Computed values

Q: What does DFT (LDA) give for LiHfRhSn (F-43m) (remark: doubtful)?
A: The hole effective mass (harmonic mean over directions) is 0.656 mₑ.

Task: estimate the SevenNet-0 (machine-learned potential) result for Sr2LaTaO6 (C2/m).
Answer: Debye temperature from elastic constants 367.4 K

Task: estimate the DFT-r2SCAN result for ScZn2SbS3O3 (P1).
Answer: calculated VBM–CBM gap 1.31 eV

Task: estimate the DFT (LDA) result for NiRhF6 (R-3) (biaxially strained by +1.2% in the (0001) plane).
Answer: calculated VBM–CBM gap 0.00 eV

Task: estimate the DFT-HSE06 result for Fe2RuAl3 (P4/mmm) (remark: doubtful: it relaxed to a cell whose proportions differ from the given one's by over 8%).
Answer: density of states within about 0.2 eV of the Fermi energy 0.314 states/eV per atom, electron spin polarization in an energy window around EF -22.85 % and largest atomic spin magnetic moment 2.751 μ_B

Q: What does DFT-r2SCAN give for Ti4FeZn (P4/mmm)?
A: The a is 2.966 Å, the lattice parameter c is 10.27 Å, the calculated density is 5.749 g/cm3, the mean distance to the closest neighbouring atom is 2.660 Å and the average distance between Zn and its 12 nearest neighbours is 2.831 Å.

Task: estimate the RPA@r2SCAN result for MoW2B6 (R-3m).
Answer: E_form -0.13 eV/atom

Task: estimate the PET-MAD-S 1.6 (machine-learned potential) result for BaPdH6 (R-3m).
Answer: E_form -0.30 eV/atom

Q: What does DFT-PBEsol give for Ru7Ir (P-6m2) (remark: without LO-TO splitting)?
A: The highest Γ-point phonon frequency is 264 1/cm.

Q: What does DFT-HSE06 give for Li2BaZrO4 (I-42m)?
A: The calculated density is 4.517 g/cm3, the mean distance to the closest neighbouring atom is 2.084 Å, the a is 5.556 Å, the lattice parameter c is 7.297 Å and the mean distance d_avg of the 4 nearest atoms from the Zr site is 1.968 Å.

Q: What does r2SCAN+D3(BJ)-ATM+SOC give for MgTiCu2Ga2 (P-3m1)?
A: The density of states within about 0.2 eV of the Fermi energy is 0.313 states/eV per atom.

Q: What does DFT-HSE06 give for AgF2 (P2_1/c) (biaxially strained by -0.5% in the (001) plane)?
A: The average volume per atom is 15.7 Å3/atom.
When unstrained AgF2 (Pbca) is measured, the volume is 13.59 Å³/atom (diffraction).

Q: What does DFT-PBEsol give for ordered Cd0.5Hg0.5Se (Cm)?
A: The average volume per atom is 28.5 Å3/atom.

Q: What does PET-MAD-S 1.6 (machine-learned potential) give for WPd2In (P4/mmm)?
A: The bulk modulus B is 167 GPa.

Task: estimate the WC result for Si3Ge2Sn (I-4m2) (remark: doubtful: it includes the strain energy of another functional's geometry).
Answer: E_form 0.07 eV/atom

Q: What does DFT-PBEsol give for InAl5 (P4/mmm)?
A: The average volume per atom is 17.8 Å3/atom.

Task: estimate the DFT-PBEsol result for NiSc (Cmcm).
Answer: average volume per atom 15.9 Å3/atom
As measured, NiSc (Pm-3m) has a volume of 15.94 Å³/atom (diffraction).

Q: What does DFT-HSE06 give for PtTe5 (Cmmm) (at 3 GPa)?
A: The density of states within about 0.2 eV of the Fermi energy is 0.237 states/eV per atom.

Q: What does DFT-r2SCAN give for Sr3Al2As3P (C2)?
A: The electron band mass is 0.70 mₑ.

Q: What does HISS give for Ir2CuAl4 (R-3m) (strained +0.75% in shear between [1-100] and [11-20])?
A: The calculated VBM–CBM gap is 0.00 eV.

Q: What does DFT-HSE06 give for Zr3ScSb2 (P-4m2)?
A: The calculated VBM–CBM gap is 0.00 eV.

Task: estimate the DFT-r2SCAN result for Au6ZnCu2 (P-1) (remark: doubtful: the cell and its end members may not have kept one structure).
Answer: mixing energy relative to Au2Cu and Au2Zn in the C2/m structure -8.518 meV atom⁻¹

Task: estimate the DFT (LDA) result for Ta4AlGe (I422).
Answer: density of states within about 0.4 eV of the Fermi energy 0.619 states/eV per atom

Task: estimate the SevenNet-0 (machine-learned potential) result for SrLa2TiO6 (R-3).
Answer: elastic constant C44 30.73 GPa, Poisson's ratio νH in the Hill approximation 0.291, polycrystalline P-wave velocity 5.119 km/s, S-wave velocity of the polycrystalline material 2.780 km/s and Debye temperature from elastic constants 373.2 K

Q: What does DFT-PBEsol give for Zr2Ta3Al (Cmmm)?
A: The S-wave velocity of the polycrystalline material is 1.758 km/s and the Debye temperature from elastic constants is 223.2 K.

Q: What does PET-MAD-S 1.6 (machine-learned potential) give for Cs2CaCd2Se4 (C2/m)?
A: The average volume per atom is 32.3 Å3/atom.

Task: estimate the DFT-r2SCAN result for Pb2ZnSnSe4 (P2/m).
Answer: calculated VBM–CBM gap 0.00 eV

Q: What does DFT-HSE06 give for Hf5Pt3 (P-4m2) (+3% [001] uniaxial strain)?
A: The calculated VBM–CBM gap is 0.00 eV.

Q: What does DFT-r2SCAN give for MgCu2SiS2Se2 (Fmm2)?
A: The a is 7.812 Å, the unit-cell parameter b is 7.832 Å, the lattice parameter c is 10.55 Å, the calculated density is 4.133 g/cm3, the mean distance to the closest neighbouring atom is 2.263 Å and the distance from sulfur to the closest atom in its first coordination shell is 2.160 Å.

Q: What does DFT-PBEsol give for La2Pd2Sn (Immm)?
A: The bulk resistivity at room temperature is 39.4 μΩ·cm.

Task: estimate the DFT-r2SCAN result for Cu2ZnHfS4 (I-42m) (biaxially strained by +0.8% in the (001) plane).
Answer: static εr 10.1

Q: What does DFT-HSE06 give for TiAl3 (P4/mmm)?
A: The calculated VBM–CBM gap is 0.00 eV.
As measured, TiAl3 (phase not stated) has a band gap of 0 eV (metallic, no gap).